AgO4I (I-42m), +0.5% biaxial strain parallel to (001) / PBE+D3(BJ) / volume per atom 16.2 Å3/atom; vs experiment: unstrained AgO4I (I41/a): volume = 14.51 Å³/atom (diffraction)
AlMoN2 (R-3m) / PET-OMAD-S (machine-learned potential) (remark: without LO-TO splitting) / ω_max(Γ) 776 cm-1
Ta (Im-3m) / LDA / K0 220 GPa; vs experiment: bulk modulus = 196 GPa (298 K)
Mn2PBr (R3m), pressure: 2 GPa / GGA-PBE (remark: not the ground state) / net magnetic moment μ 1.79 μB per atom
In2AlP2As (Cm), -1% [010] uniaxial strain / GGA-PBEsol (remark: doubtful) / average ε∞ 11.05 / zero-frequency electronic refractive index (directional average) 3.325
YNdO3 (P3m1), pressure: 8 GPa / PET-OMat-S (machine-learned potential) / volume per atom 13.9 Å3/atom
WTe2 (Pmn21) / r2SCAN+rVV10 / near-Fermi-level density of states (DOS, window half-width ≈ 0.4 eV) 0.224 states/eV per atom
Mg2WGeO6 (R3) / r²SCAN / electron band mass 4.29 m₀
CdHgZnSe3 (P3m1) / r²SCAN / computed band gap Eg 0.37 eV
LaTiO3 (R-3c), pressure: 2 GPa / GGA-PBE / near-Fermi-level density of states (DOS, window half-width ≈ 0.2 eV) 0.462 states/eV per atom
ordered Ge0.125Si0.875 (R3), +0.8% biaxial strain parallel to (0001) / PET-OMat-S (machine-learned potential) / volume per atom 19.0 Å3/atom
fcc Hf / LDA (VWN) / near-Fermi-level density of states (DOS, window half-width ≈ 0.2 eV) 1.434 states/eV per atom / ⟨vF⟩ 4.851 10⁵ m/s
MoTaAs3 (C2/m), +0.5% [100] uniaxial strain / GGA-PBE / near-Fermi-level density of states (DOS, window half-width ≈ 0.2 eV) 0.432 states/eV per atom / strain-induced change in total energy 0.204 meV per atom / axial stress under uniaxial loading (tensile positive) 0.652 GPa
ordered Ga0.4Al0.6P0.8As0.2 (R3m) / PET-OMAD-S (machine-learned potential) / volume per atom 20.8 Å3/atom
ordered Cd0.25Zn0.75Se (Cm), pressure: 12 GPa / GLLB-SC / electron band mass 0.13 m₀
ordered ZnSe0.5Te0.5 (P3m1) / r2SCAN+rVV10 / K0 58 GPa
W3MoSe2Te6 (Pm) / SCAN / near-Fermi-level density of states (DOS, window half-width ≈ 0.4 eV) 0.236 states/eV per atom
RuCo4Si10 (I4/mmm), +2% biaxial strain parallel to (001) / PET-OMat-S (machine-learned potential) / volume per atom 13.6 Å3/atom
NbTa2O6 (P-3m1) / r²SCAN / near-Fermi-level density of states (DOS, window half-width ≈ 0.2 eV) 0.532 states/eV per atom
ScRu3C (Pm-3m) / PET-OMat-S (machine-learned potential) / G_Hill 145.4 GPa / isotropic Young's modulus in the Voigt–Reuss–Hill (VRH) scheme 360.5 GPa / elastic constant C11 466.2 GPa / elastic constant C12 113.2 GPa / elastic constant C44 127.7 GPa / Poisson's ratio (Voigt–Reuss–Hill average) 0.240
Ba3Ru2O7 (I4/mmm), +1% [001] uniaxial strain / GGA-PBEsol / unit-cell parameter a 3.936 Å / lattice parameter c 21.53 Å / ρ_calc 7.227 g cm⁻³ / mean distance to the closest neighbouring atom 2.176 Å / minimum first-shell distance around O 1.968 Å / maximum distance from O to its first-shell neighbors 2.067 Å
ordered Sn1.5Ge0.5C (P3m1), pressure: 12 GPa / GGA-PBEsol / volume strain εV -10.97 %
ordered Hf0.25Zr0.5Ti0.25O2 (P-42m) / GGA-PBE (remark: without LO-TO splitting) / ω_max(Γ) 715 cm-1
wurtzite AlSb / GW (G0W0 from LDA) / computed band gap Eg 1.27 eV; vs experiment: AlSb (zincblende, F-43m): band gap = 1.58 eV (300 K)